{"compound": "SnO", "space_group": "Cmce", "system": "at 2 GPa", "method": "GLLB-SC", "calculated band gap E_g [eV]": 2.23, "measured": "SnO (P4/nmm) at ambient pressure: band gap = 0.7 eV"}
{"compound": "scheelite-type NaO₄I", "space_group": "I4₁/a", "system": "(001)-plane biaxial strain: +1%", "method": "PBEsol", "calculated band gap E_g [eV]": 1.82}
{"compound": "MoPt₄", "space_group": "R3̄m", "method": "r2SCAN", "calculated band gap E_g [eV]": 0.00}
{"compound": "C₁₆H₁₁IO", "space_group": "P1", "method": "PBEsol0", "calculated band gap E_g [eV]": 3.68}
{"compound": "Ba₂ZrSnO₆", "space_group": "P4/mmm", "method": "PBE0", "calculated band gap E_g [eV]": 4.78, "measured": "BaZr0.5Sn0.5O3 (alloy, Pm-3m): band gap = 4.2 eV (UV-vis diffuse reflectance at room temperature)"}
{"compound": "CdGaBiSe", "space_group": "R3m", "method": "M06-SX", "calculated band gap E_g [eV]": 0.00}
{"compound": "BaLi₄As₂", "space_group": "R3̄m", "system": "lattice fixed to that of BaLi₄Sb₂", "method": "PBEsol", "calculated band gap E_g [eV]": 0.76}
{"compound": "Rb₃SiH₇", "space_group": "P4/mbm", "method": "r2SCAN", "calculated band gap E_g [eV]": 3.25}
{"compound": "In₂Ga₃P₅", "space_group": "Imm2", "method": "HSE06", "calculated band gap E_g [eV]": 1.92, "measured": "Ga0.6In0.4P (alloy, F-43m): optical gap = 1.85 eV (continuous film 3-3.5 nm thick on GaP(111), made by In ion implantation and annealing, optical absorption edge extrapolation)"}
{"compound": "RhGe₂", "space_group": "Fm3̄m", "method": "PBEsol", "calculated band gap E_g [eV]": 0.00}
{"compound": "CsCl-type NpTe", "method": "LDA", "calculated band gap E_g [eV]": 0.00}
{"compound": "Sr₂ZrNbO₆", "space_group": "C2/m", "method": "SOGGA11", "calculated band gap E_g [eV]": 0.00}
{"compound": "Lu₂CuO₄", "space_group": "I4/mmm", "method": "LDA+U", "calculated band gap E_g [eV]": 0.00}
{"compound": "Cd₂Al₂Se₃Te₂", "space_group": "P3̄m1", "system": "(0001)-plane biaxial strain: +3%", "method": "HSE06+D3", "calculated band gap E_g [eV]": 1.79}
{"compound": "Y₂Pt₂O₅", "space_group": "P4₂/m", "method": "HSE12s", "calculated band gap E_g [eV]": 3.57}
{"compound": "Hf4TiAl3", "space_group": "Fmmm", "system": "+1.5% biaxial strain in the (001) plane", "method": "TM", "calculated band gap E_g [eV]": 0.00}